Task: estimate the HISS+SOC result for CdGa4Bi4Te (R3m) (+3% biaxial strain in the (11-20) plane).
Answer: atomic volume 33.7 Å^3/atom

Q: What does GAM give for AuRb₂Cl (R-3m, rhombohedral)?
A: The lowest zone-center optical phonon frequency (negative if imaginary) is 50.17 cm^-1, the mean clamped-ion dielectric constant is 2.947, the long-wavelength refractive index n∞ averaged over polarisation directions is 1.717 and the optical birefringence (extraordinary minus ordinary) is -0.072.

Task: estimate the vdW-DF3-opt1 result for α-calcium fluoride (strained +3.38% in shear between [110] and [001]).
Answer: lowest zone-center optical phonon frequency (negative if imaginary) 246.1 cm^-1

Task: estimate the HSE06 result for Ta₃CN₂ (P-62m, hexagonal).
Answer: mean density of states in a window of roughly ±0.2 eV centred on EF 0.409 states/eV per atom

Measurements on Au2Sr (Imma) find a volume of 24.15 Å³/atom (diffraction).
Q: What does optB86b-vdW give for Au₂Sr (Fd-3m, cubic)?
A: The atomic volume is 22.8 Å^3/atom.

Q: What does PBEsol give for In₂Mg₂Ba (I4/mmm, tetragonal) (at the lattice parameters of BaMg₂Au₂) (remark: without LO-TO splitting)?
A: The ω_max(Γ) is 274 cm^-1.

Task: estimate the r2SCAN result for SnGe₇Si₄ (P1, triclinic) (+1.6% equibiaxial strain in (001), other strain components zero) (remark: without LO-TO splitting).
Answer: ω_max(Γ) 450 cm^-1

Task: estimate the r2SCAN result for ZnPt2Si2 (C2/m).
Answer: bulk resistivity at room temperature 22.3 μΩ-cm

Q: What does PET-OMAD-S+D3(BJ) (machine-learned potential) give for Hg₄Be₂TeSe₅ (Cm, monoclinic) (ε_biax = -4.5% in the (001) plane)?
A: The lowest zone-center optical phonon frequency (negative if imaginary) is 21.18 cm^-1.

Q: What does r2SCAN+SOC give for Ta2ZrAsP2 (Amm2)?
A: The mean density of states in a window of roughly ±0.2 eV centred on EF is 0.676 states/eV per atom.

As measured, CsH (Fm-3m) has a volume of 32.40 Å³/atom (diffraction).
Task: estimate the r2SCAN result for CsCl-type cesium hydride (Pm-3m, cubic).
Answer: atomic volume 27.7 Å^3/atom

Q: What does r2SCAN+D3(BJ) give for MgTiF6 (Fm-3m)?
A: The atomic volume is 14.1 Å^3/atom.